Calculated properties

We ran PBE+SOC on HfZrMo2N4 (Pmm2, #25) and found that its density of states within about 0.2 eV of the Fermi level is 0.307 states/eV per atom.

When CsMn2P2 (I4/mmm, #139) (+0.8% (001) biaxial strain) is calculated with PBEsol, the density of states within about 0.2 eV of the Fermi level is 0.675 states/eV per atom, the spin polarisation near the Fermi level is -67.37 %, the largest spin moment on one atom is 1.752 μB, the energy relative to the unstrained cell is 0.889 meV/atom and the mean in-plane stress, positive in tension is 0.966 GPa. In the lab, unstrained CsMn2P2 (I4/mmm) shows an ordered moment of 2.94 μB (for Mn, 3.5 K, neutron powder diffraction).

When T′-phase La2CuO4 is calculated with LAK (remark: doubtful), the density of states within about 0.2 eV of the Fermi level is 0.104 states/eV per atom.

We ran PBE on Ni2Ga3 (P-3m1, #164) and found that its density of states within about 0.2 eV of the Fermi level is 0.288 states/eV per atom.

When NbMnN (I-4m2, #119) (using the VMnN cell parameters) is calculated with PBEsol, the density of states within about 0.2 eV of the Fermi level is 0.487 states/eV per atom, the spin polarisation near the Fermi level is -2.01 % and the largest spin moment on one atom is 1.791 μB.

When CoPtGeSi (P21, #4) is calculated with r2SCAN, the density of states within about 0.2 eV of the Fermi level is 0.417 states/eV per atom.

We ran PBEsol on BaFe2P2I2 (Immm, #71) (remark: doubtful) and found that its density of states within about 0.2 eV of the Fermi level is 0.379 states/eV per atom and its spin polarisation near the Fermi level is 1.31 %.

We ran LAK on MoReSe2Te2 (P3m1, #156) and found that its density of states within about 0.2 eV of the Fermi level is 0.612 states/eV per atom.

When Ag2In (Amm2) is calculated with PBEsol, the density of states within about 0.2 eV of the Fermi level is 0.301 states/eV per atom.

When TaN (P63/mmc, #194) is calculated with PBE, the density of states within about 0.2 eV of the Fermi level is 0.171 states/eV per atom and the mean Fermi velocity is 4.097 10⁵ m/s.

We ran RPBE on HfZr2N3 (P-3m1) (-3% biaxial strain in the (0001) plane, other dimensions held) and found that its density of states within about 0.2 eV of the Fermi level is 0.272 states/eV per atom.

When AuAg3In3Ga (Amm2, #38) (-2% (010) biaxial strain) is calculated with PBEsol, the density of states within about 0.2 eV of the Fermi level is 0.336 states/eV per atom.

When TaRhCo2 (P4/mmm, #123) is calculated with AM05, the density of states within about 0.2 eV of the Fermi level is 0.847 states/eV per atom and the mean Fermi velocity is 3.056 10⁵ m/s.

We ran optB88-vdW on Ta2W3CN4 (Amm2, #38) and found that its density of states within about 0.2 eV of the Fermi level is 0.332 states/eV per atom.

When NbSSe (P-3m1, #164) is calculated with PW91, the density of states within about 0.2 eV of the Fermi level is 0.912 states/eV per atom.

We ran PBEsol on Fe2Ni (P-3m1, #164) and found that its density of states within about 0.2 eV of the Fermi level is 1.018 states/eV per atom, its mean Fermi velocity is 2.883 10⁵ m/s, its spin polarisation near the Fermi level is -40.21 % and its largest spin moment on one atom is 2.451 μB.

We ran r2SCAN+D3(BJ) on VSnS2Se2 (P3m1, #156) (+0.8% (0001) biaxial strain) and found that its density of states within about 0.2 eV of the Fermi level is 0.339 states/eV per atom, its spin polarisation near the Fermi level is 77.70 %, its largest spin moment on one atom is 1.411 μB, its energy relative to the unstrained cell is 1.139 meV/atom and its mean in-plane stress, positive in tension is 1.047 GPa.

When HfTa2C2Si (P-3m1) is calculated with RPBE+SOC, the density of states within about 0.2 eV of the Fermi level is 0.566 states/eV per atom.

We ran SCAN on HgSb3 (Pm-3m) (remark: doubtful) and found that its density of states within about 0.2 eV of the Fermi level is 0.726 states/eV per atom and its mean Fermi velocity is 5.429 10⁵ m/s.

We ran r2SCAN on Cu2AgAl (Fm-3m) (on the lattice of Cu2NiAl) and found that its density of states within about 0.2 eV of the Fermi level is 0.227 states/eV per atom and its mean Fermi velocity is 13.61 10⁵ m/s.

We ran GFN1-xTB (tight binding) on Si2CGe (R3m) (+0.8% biaxial strain in the (0001) plane) and found that its density of states within about 0.2 eV of the Fermi level is 0.102 states/eV per atom, its energy relative to the unstrained cell is 1.215 meV/atom and its mean in-plane stress, positive in tension is 1.519 GPa.

We ran LDA on a 2D sheet of Sn2SSe2Te and found that its density of states within about 0.2 eV of the Fermi level is 0.245 states/eV per atom.

We ran PBEsol on Cs4Sb3Br3 (Cm) and found that its density of states within about 0.2 eV of the Fermi level is 0.556 states/eV per atom.

We ran PBE on KCuNbN2 (P-4m2, #115) (-0.8% (100) biaxial strain) and found that its density of states within about 0.2 eV of the Fermi level is 0.555 states/eV per atom, its energy relative to the unstrained cell is 0.697 meV/atom and its mean in-plane stress, positive in tension is -0.810 GPa.